Calculated properties

We ran GGA-PBEsol on CoTa$_2$ (Fm$\bar{3}$m, no. 225) (remark: without LO-TO splitting) and found that its maximum zone-center phonon frequency (no LO-TO splitting) is 230 cm^-1.
We ran PET-MAD-S 1.6 (machine-learned potential) on alumotantite (aluminum tantalate) ((010) biaxial strain, ε = -1%) and found that its strain energy is 2.904 meV per atom and its avg. in-plane stress (+ = tension) is -4.649 GPa.
We ran PET-MAD-S 1.6 (machine-learned potential) on TaSi$_4$CGe$_4$ (R3m, no. 160) and found that its bulk modulus K is 84 GPa.
We ran GGA-PBEsol on HfTe2 (P-3m1) (remark: doubtful: it includes the strain energy of another functional's geometry) and found that its formation energy from the elements is -0.82 eV atom⁻¹.
We ran DFT-LDA on SnGeSi$_4$ (C222, no. 21) (remark: doubtful: it includes the strain energy of another functional's geometry) and found that its formation energy from the elements is 0.09 eV atom⁻¹.
When BiScO3 (R3m) is calculated with PET-OMat-S (machine-learned potential), the cell volume per atom is 15.1 Å^3/atom. When BiScO3 (C2) is measured, the volume is 13.73 Å³/atom (diffraction).
We ran GGA-PBEsol on tetragonal Ba2CuO6Te (I4/mmm) (under biaxial strain of +2% in the (110) plane) and found that its maximum local spin moment is 0.541 μ_B, its strain energy is 3.896 meV per atom and its avg. in-plane stress (+ = tension) is 2.573 GPa.
When NbMoSe$_3$Te (P3m1, no. 156) ((0001) biaxial strain, ε = +2%) is calculated with r2SCAN+D3(BJ), the cell volume per atom is 23.2 Å^3/atom.